DFT results

- LaCuO<sub>3</sub> [No. 221]: WC V/N 11.2 Å³ per atom [measured: LaCuO3 (P4/mmm): volume 11.59 Å³/atom (diffraction)]
- Ti<sub>6</sub>PtIn [No. 200], at 1.5 GPa: PBEsol V/N 16.1 Å³ per atom
- VHg [No. 11]: mBEEF mean Fermi speed 3.375 10⁵ m/s
- CoPdNi<sub>2</sub>Si<sub>4</sub> [No. 6], +3% biaxial strain in the (001) plane: PBEsol N(E) within ~0.2 eV of E<sub>F</sub> 0.287 states/eV per atom, energy difference ΔE with respect to the unstrained lattice 19.15 meV per atom, mean in-plane stress σ<sub>∥</sub> (positive = tensile) 8.079 GPa
- Cd5S2SeTe2 [Cm]: r2SCAN formation energy -0.67 eV atom⁻¹
- WAl<sub>4</sub> [No. 87]: PBEsol (remark: doubtful: the cell is unstable against strain in DFT) C<sub>11</sub> 138.7 GPa, C<sub>12</sub> 173.7 GPa, C<sub>13</sub> 94.30 GPa, C<sub>33</sub> 213.5 GPa, C<sub>44</sub> 54.73 GPa
- Ta<sub>3</sub>Cu<sub>2</sub> [No. 139]: MACE-MPA-0 (machine-learned potential) C<sub>44</sub> 60.32 GPa, ν<sub>VRH</sub> 0.371, polycrystalline longitudinal elastic wave velocity v<sub>l</sub> 4.447 km s⁻¹, aggregate shear-wave velocity V<sub>S</sub> 2.010 km s⁻¹, Debye temperature from elastic constants 268.5 K
- Pb3Cd2S5 [I4/mmm], -0.75% biaxial strain in the (100) plane: r2SCAN calculated direct band gap 0.955 eV